Simulation summary

crystal & symmetry & system & method & remark & result & measured \\
\hline
TiNiAl2 & Fm-3m, #225 & - & PBE & - & density of states within about 0.2 eV of the Fermi energy 0.981 states/eV per atom; mean magnitude of the group velocity on the Fermi surface 2.305 10⁵ m/s; spin polarisation in the vicinity of the Fermi level 21.28 % & - \\
BiSbSeTe2 & - & sheet, +3.2% uniaxial strain in its plane, at right angles to a shortest lattice vector & HSE06@PBE & doubtful & E_vac − E_VBM 5.56 eV & - \\
BP & P-6m2 & +2% biaxial strain in the (0001) plane, other dimensions held & rev-vdW-DF2 & without LO-TO splitting & highest optical phonon frequency at Γ 895 cm-1 & unstrained BP (zinc blende, F-43m): highest zone-centre phonon 794 cm⁻¹ (300 K, Raman scattering) \\
NbCoAl2 & P4/mmm & - & PET-OMat-S (machine-learned potential) & - & GH 72.80 GPa; Young's modulus (Voigt–Reuss–Hill average) 189.0 GPa; elastic constant C11 217.7 GPa; elastic constant C12 123.0 GPa; elastic constant C13 118.9 GPa; elastic constant C33 248.1 GPa & - \\
Hf2Zr3S10 & - & two-dimensional structure, under an in-plane biaxial strain of +2.4% & RPBE & - & E_vac − E_CBM 5.02 eV & - \\
TiAl2 & Cmmm & +5.4% shear strain between [010] and [100] & SCAN & - & calculated band gap 0.00 eV & - \\
Zr3O & R32, #155 & +2.25% shear deformation between [0001] and [1-100] & PBEsol & - & density of states within about 0.4 eV of the Fermi energy 0.639 states/eV per atom; strain energy Es 2.156 meV atom⁻¹; shear component of the stress tensor 1.706 GPa & - \\
1T-titanium(IV) selenide & - & at 4 GPa & MS2 & - & calculated band gap 0.00 eV & TiSe2 (P-3m1) at ambient pressure: band gap 0.07 eV \\
WNbS3Se & - & two-dimensional structure, in-plane uniaxial ε = -0.75%, ⊥ shortest lattice translation & LDA & doubtful & work function 6.07 eV & - \\
CaPbHf2O6 & P4mm, #99 & - & PBEsol & - & ΔHf -3.02 eV/atom & - \\
2H-SiC & P63mc & -1% biaxial strain in the (11-20) plane & GFN1-xTB (tight binding) & - & calculated band gap 2.69 eV & unstrained SiC (2H, P63mc): band gap 3.3 eV \\
1T-hafnium(IV) selenide & P-3m1, #164 & -1.5% uniaxial deformation along [11-20] & PBE+D3(BJ) & - & a-axis lattice constant 3.710 Å; cell parameter along the c axis 6.080 Å; theoretical density 7.779 g/cm^3; ⟨dNN⟩ 2.661 Å; shortest Hf nearest-neighbour distance 2.661 Å; first-shell Hf bond distance (max.) 2.672 Å & unstrained HfSe2 (P-3m1): a = 3.742, c = 6.16 Å, density 7.46 g/cm³ \\